DFT results

formula & symmetry & case & functional & remark & result & experiment \\
\hline
K2NiF4-type Ca₂GeO₄ & I4/mmm & -0.75% biaxial strain in the (001) plane & PBEsol & - & volume 12 Å³ per atom & unstrained Ca2GeO4 (Pnma): volume = 14.46 Å³/atom (295 K, diffraction) \\
ordered Cd₀.₁₂₅Zn₀.₈₇₅S₀.₆₂₅Se₀.₃₇₅ & P3m1 & - & SevenNet-0 (machine-learned potential) & without LO-TO splitting & highest zone-center phonon 286 cm⁻¹ & - \\
Cr3PtAu4 & P2/m & - & PBEsol & - & volume 15 Å³ per atom & - \\
BaCaRuInO6 & F-43m & - & PBEsol & not the ground state & lowest optical phonon at the zone centre (negative if imaginary) -197.1 cm⁻¹ & - \\
Sc₄C₂SbAs & P-6m2 & -1% biaxial strain in the (11-20) plane & PET-MAD-S 1.6 (machine-learned potential) & - & energy relative to the unstrained cell 1.727 meV/atom; mean in-plane stress, positive in tension -1.705 GPa & - \\
Cu₂MnO₂F & P-1 & - & PBE+U & - & computed gap between filled and empty bands at the mesh's k-points, which can be wider than the band gap (0 if under 0.1 eV) 0.00 eV & - \\
C₁₀H₇F₂N₃O & P-1 & at 1.5 GPa & r2SCAN+rVV10 & doubtful & hole mass (harmonic mean over directions) 1.892 m_e & - \\
FeCo2Pt5 & Cm & - & PET-OMat-S (machine-learned potential) & - & shear modulus (Hill average) 89.79 GPa; Young's modulus (Hill average) 226.3 GPa; highest zone-centre vibration of the computed cell 230.7 cm⁻¹; energy relative to the Cmmm order -3.521 meV/atom; Poisson's ratio (Hill average) 0.260; longitudinal speed of sound in a polycrystal 4.062 km/s & - \\
Hf4O4TeS3 & Pmm2 & - & r2SCAN+D3(BJ) & doubtful: the cells may differ in a second way, such as a distortion that only some of them made, so their differences needn't come from the stated change & energy relative to the I4mm order with 57% unlike pairs 31.05 meV/atom & - \\
Ir₂Cu₃Al₃ & P3m1 & +1% biaxial strain in the (0001) plane & r²SCAN & - & density of states within about 0.2 eV of the Fermi level 0.290 states/eV per atom & - \\
Ni₂Ge & P6₃/mmc & +0.8% uniaxial strain along [11-20] & r²SCAN & - & volume 12 Å³ per atom & - \\
C4H4O2 & P21 & at 0.5 GPa & HSE06+D3 & doubtful: two programs disagree under rVV10 & hole mass (harmonic mean over directions) 2.564 m_e & - \\
C₅H₅N₃O & P-1 & - & HSE06+D3 & - & computed smallest direct gap 3.929 eV & - \\
NiTlTe & C2/m & - & r2SCAN+rVV10 & - & density of states within about 0.2 eV of the Fermi level 0.303 states/eV per atom & - \\
ZnAl₂O₄ spinel & Fd-3m & +2.4% biaxial strain in the (111) plane & mTASK & - & computed smallest direct gap 5.596 eV & - \\
Sn₂GeSe₆ & R-3 & - & r2SCAN+rVV10 & - & formation energy -0.3 eV per atom & - \\
Pt₁₆BiSb & C2/m & - & HSE06 & - & formation energy -0.1 eV per atom & - \\
Li₄Nb₄SO₇ & Cm & +0.75% biaxial strain in the (001) plane & r²SCAN & - & lattice constant a 22.60 Å; lattice constant b 2.982 Å; lattice constant c 5.103 Å; density 5.367 g/cm³; mean distance to the nearest neighbour 2.105 Å; shortest distance from Nb to its first shell of neighbours 2.106 Å & - \\
YAuOS & Cmme & - & HSE06 & - & computed smallest direct gap 1.180 eV; hole mass (harmonic mean over directions) 0.338 m_e & - \\
Ca₂Ni₄AgSb₃ & P-4m2 & - & r2SCAN+rVV10 & - & density of states within about 0.2 eV of the Fermi level 0.509 states/eV per atom & - \\
Cs₂SnF₆ & Fm-3m & - & PBEsol & - & bulk modulus 15 GPa & - \\
Cu₃Fe₂Co & Pm & - & PBEsol & - & shortest distance from Fe to its first shell of neighbours 2.426 Å; longest distance from Fe to its first shell of neighbours 2.645 Å & - \\
MgSc₂SnO₆ & R3 & - & r²SCAN & - & bulk modulus 172 GPa & - \\
Sc₃ZrAu₂ & P4/mmm & - & HSE06 & - & density of states within about 0.2 eV of the Fermi level 0.667 states/eV per atom & - \\